Formula & Symmetry & Case & Method & Remark & Result & measured \\
\hline
Al5N3Sb2 & I4/mmm & - & PBEsol & - & heat of formation -0.41 eV/atom & - \\
Sr4AsBr5 & C2/m & - & PBEsol & - & V/N 35.4 A^3/atom & - \\
V2Sb & I4/mmm & - & PBEsol & - & density of states within about 0.2 eV of the Fermi energy 0.945 states/eV per atom; average band velocity magnitude at E_F 3.093 10⁵ m/s & - \\
double perovskite Ba2MoNiO6 & - & - & PBEsol+SOC & not the ground state & maximum spin magnetic moment on a single atom 1.558 μ_B; magnitude of the largest atomic orbital magnetic moment 0.143 μ_B & ordered moment 2.04 μB (for Ni, by neutron diffraction, on a powder) \\
stishovite (SiO2) & P42/mnm & - & PBEsol & - & heat of formation -2.73 eV/atom & formation enthalpy -874.4 kJ/mol (stishovite, 298 K) \\
HNiOF & R3m & ferromagnetic alignment & PBEsol & - & maximum spin magnetic moment on a single atom 1.600 μ_B & - \\
MgVF6 & P4/mmm & 67% unlike-species pairs, P4/mmm ordering & PBEsol & - & magnetic moment per atom 0.12 μB per atom & - \\
NbW4Cr5 & P4/mmm & - & r2SCAN & - & density ρ 13.06 g/cm3; average nearest-neighbor distance 2.608 Å; lattice parameter a 3.022 Å; unit-cell edge length c 15.15 Å; mean bond length between the Cr site and its 8 nearest neighbours 2.620 Å & - \\
LiP3O8 & C2/m & - & r2SCAN & - & energy at which optical absorption first reaches 10 per micrometre 7.449 eV; reflectance at 589 nm 5.672 %; n at 589 nm 1.625; optical constant k at λ = 589 nm 0.000; n at 193 nm 1.862; optical constant k at λ = 193 nm 0.044 & - \\
Sn4TeS7 & P3m1 & (0001) plane strained biaxially by +1.5% & evGW0@r2SCAN & - & calculated energy band gap 1.79 eV & - \\
KSbBr4 & C2/m & - & r2SCAN+D3(BJ) & - & mean distance between the Br site and its first-shell neighbors 2.832 Å & - \\
Sn6In6P2N & C2/m & - & r2SCAN & - & V/N 24.6 A^3/atom & - \\
Fe2Co2Ni5Au3 & Cm & - & PBEsol & - & magnetic moment per atom 1.00 μB per atom & - \\
B19 VPt & Pmma & at 10 GPa & PBEsol+DMFT & - & largest persistent d-electron local moment in the paramagnet 0.410 μ_B; maximum instantaneous local moment of a d shell 1.942 μ_B; quasiparticle mass enhancement 1/Z 1.429 & - \\
Mn6NiAl & Pm-3 & - & LDA+SOC & - & density of states within about 0.2 eV of the Fermi energy 1.939 states/eV per atom; maximum spin magnetic moment on a single atom 2.268 μ_B; magnitude of the largest atomic orbital magnetic moment 0.049 μ_B & - \\
Ga2Al2NP3 & P3m1 & - & LDA & doubtful: the gap is so narrow that the bands may be crossed or inverted & calculated minimum direct band gap 0.101 eV & - \\
ZrSb & P213 & - & PBEsol & - & calculated energy band gap 0.00 eV & - \\
Ta3Ni & Pm-3n & - & PET-OMat-S (machine-learned potential) & - & longitudinal acoustic velocity (polycrystalline average) 4.421 km s⁻¹; polycrystalline shear wave velocity 2.277 km s⁻¹; θ_D from elastic constants 298.5 K & - \\
DyLuNi2Ga4 & Amm2 & - & PBEsol & not the ground state & density ρ 9.337 g/cm3; average nearest-neighbor distance 2.538 Å; lattice parameter a 6.559 Å; cell length b 4.065 Å; unit-cell edge length c 9.787 Å; mean bond length between the Dy site and its 13 nearest neighbours 3.026 Å & - \\
Cd7ZnSeTe7 & R3m & +1% biaxial strain in the (0001) plane & MACE-MPA-0 (machine-learned potential) & - & V/N 35.5 A^3/atom & - \\
copper(II) oxide (CuO) & P63mc & - & r2SCAN & - & density of states within about 0.2 eV of the Fermi energy 1.165 states/eV per atom & - \\
CsLi2Cl3 & P-4m2 & lattice fixed to that of CsLi2Br3 & r2SCAN & - & C33 16.97 GPa; C44 7.03 GPa; ν_H 0.197; longitudinal acoustic velocity (polycrystalline average) 2.844 km s⁻¹; polycrystalline shear wave velocity 1.747 km s⁻¹; θ_D from elastic constants 184.7 K & - \\
CaMgPF & P4/nmm & - & GLLB-SC & - & m_e* 0.44 m₀ & - \\
tungsten digermanide (WGe2) & I4/mmm & (110) plane strained biaxially by +2.4% & HSE12s & - & density of states within about 0.2 eV of the Fermi energy 0.150 states/eV per atom; average band velocity magnitude at E_F 5.138 10⁵ m/s; E(ε) − E(0) 25.56 meV/atom; average of the two in-plane principal stresses (tension taken as positive) 10.77 GPa & - \\